DFT-HSE06 gives TiIrCoAl (space group F-43m) (under an applied pressure of 4 GPa) a volume per atom of 13.3 Å^3/atom.

Measurements on In0.5Al0.5N (alloy, wurtzite, P63mc) find an optical gap of 2.56 eV (film, sputtered on sapphire, degenerate n-type 10^20-10^21 cm-3, Burstein-Moss shifted). revPBE0 predicts that ordered In0.5Al0.5N (space group I-42d) (uniaxial [001] strain of -1%) has a calculated bandgap of 3.23 eV.

rev-vdW-DF2 gives Mo2TiTe6 (space group C2/m) (remark: doubtful) a density of states N(E) averaged over approximately E_F ± 0.2 eV of 0.414 states/eV per atom.

r2SCAN+D3(BJ) predicts that Ag4OSe (space group P4mm) (remark: doubtful: it relaxed to a cell whose proportions differ from the given one's by over 8%) has a relative permittivity ε_r (electronic contribution, averaged over directions) of 8.424 and an isotropically averaged refractive index n(λ → ∞) of 2.902.

DFT (LDA) predicts that VHfS3Se (space group P3m1) has a volume per atom of 18.8 Å^3/atom.

HSE12s predicts that Cd5ZnSSe5 (space group R3) (biaxial ε_∥ = -0.5%, (0001) plane) has a calculated bandgap of 1.86 eV.

r2SCAN+D3(BJ) predicts that Hf2PtSe3Te3 (space group Cm) (-2% uniaxial strain along [010]) has a distance from Te to its farthest first-shell neighbor of 2.937 angstrom and a mean transverse strain ε_trans of 0.578 %.

DFT (LDA) gives PbCdSn2Sb4 (space group I-4) a wavenumber of the lowest-lying optical phonon at the Brillouin zone centre (negative if imaginary) of 20.33 cm-1.

DFT-PBEsol gives ruthenium dioxide (space group P4_2/mnm) ((001)-plane biaxial strain: -2.25%, cell clamped out of plane) a wavenumber of the lowest-lying optical phonon at the Brillouin zone centre (negative if imaginary) of 148.6 cm-1.

r2SCAN+D3(BJ)+SOC gives Ca2Rh6GaSnGe2 (space group P-6m2) (remark: doubtful: the cell and its end members may not have kept one structure) a mixing energy relative to CaRh3GaGe and CaRh3SnGe in the P-6m2 structure of 8.131 meV per atom.

PET-OMAD-S (machine-learned potential) gives WMoRu2 (space group P4/mmm) an elastic stiffness coefficient c44 of 133.0 GPa, a VRH Poisson's ratio of 0.343, a speed of sound (longitudinal, polycrystalline) of 5.654 km/s, an isotropic aggregate V_S of 2.766 km/s and a Debye temperature from elastic constants of 379.8 K.

Experimentally, FeS2 (pyrite, cubic, Pa-3) at ambient pressure has a highest zone-centre phonon of 430 cm⁻¹ (single crystal, 300 K, micro-Raman). DFT-PBEsol predicts that pyrite FeS2 (space group Pa-3) (at 5 GPa) (remark: without LO-TO splitting) has a maximum zone-center phonon frequency (no LO-TO splitting) of 460 cm-1.

DFT-r2SCAN predicts that Au3PS4 (space group I-42m) has a crystallographic density D_x of 7.399 g cm⁻³, an average nearest-neighbor distance of 2.245 angstrom, an a of 5.576 angstrom, a lattice parameter c of 10.83 angstrom and an average Au-site bond length (4 nearest neighbors) of 2.509 angstrom.

SOGGA11 gives Hf3SeS2 (space group Cmcm) a density of states N(E) averaged over approximately E_F ± 0.4 eV of 0.349 states/eV per atom, a modulus of rigidity (Hill average) of 82.37 GPa, an E_Hill of 207.6 GPa, a maximum phonon frequency at Γ (simulation cell) of 306.8 cm-1, a mixing energy relative to HfSe and HfS in the P63/mmc structure of 17.73 meV per atom and a VRH Poisson's ratio of 0.260.

r2SCAN+rVV10 gives ZrNbGeS6 (space group P3m1) a wavenumber of the lowest-lying optical phonon at the Brillouin zone centre (negative if imaginary) of 27.45 cm-1.

rVV10 gives Ti2PdTe3Se3 (space group R3) a compression modulus of 33 GPa.